DFT results

r²SCAN gives tetragonal iridium disulfide (IrS2) (space group P4_2/mnm, #136) a calculated band gap of 0.00 eV. In the lab, IrS2 (Pnma) shows an optical gap of 0.9 eV (298 K).
r²SCAN gives stannite-type copper cadmium tin sulfide a calculated band gap of 0.31 eV. When it is measured, the band gap is 1.24 eV (stannite, 300 K, direct, average or recommended value).
HSE06+D3 predicts that monoclinic ordered Zr0.5Ti0.5SeS (space group P2/m, #10) ((100)-plane biaxial strain: +1.5%, cell clamped out of plane) has a calculated band gap of 0.94 eV.
HSE predicts that rhombohedral CuK5As2 (space group R-3m, #166) has a calculated band gap of 1.30 eV.
HSE predicts that rhombohedral Zr6NO (space group R-3, #148) has a calculated band gap of 0.00 eV.
HSEsol predicts that tetragonal Cu2Y2S5 (space group P4_2/m, #84) has a calculated band gap of 0.00 eV.
DFT-LDA predicts that monoclinic Re4NbTa2 (space group C2/m, #12) has a calculated band gap of 0.00 eV.
CAM-B3LYP predicts that Cs2TaSBr5 (space group I4mm) has a calculated band gap of 5.93 eV.
HSE gives Zr3Ta5Si8 (space group Pm) a calculated band gap of 0.00 eV.
HSE03 predicts that TiSiC2 (space group P63mc) (+1.5% uniaxial strain along [11-20]) has a calculated band gap of 1.74 eV.
r2SCAN+rVV10 gives monoclinic C6H4BCl3N2Se (space group C2/m, #12) (external pressure of 6 GPa) a calculated band gap of 1.22 eV.
r2SCAN+rVV10 predicts that orthorhombic Cu4Ag3InCo2 (space group Amm2, #38) has a calculated band gap of 0.00 eV.
LAK predicts that tetragonal NiRuTiHf (space group P4mm, #99) has a calculated band gap of 0.00 eV.
rev-vdW-DF2 gives SnSe2 (space group R-3m) a calculated band gap of 0.21 eV. Experiment gives SnSe2 (1T layered hexagonal (trigonal), P-3m1) a band gap of 1.21 eV (77.6 K, scanning tunneling spectroscopy).
HSE gives CaTiIrAl (space group P4/nmm) (-1.5% biaxial strain in the (110) plane, other dimensions held) a calculated band gap of 0.00 eV.
GW (G₀W₀@HSE06) predicts that tetragonal PbBaCl4 (space group P4/mmm, #123) has a calculated band gap of 5.33 eV.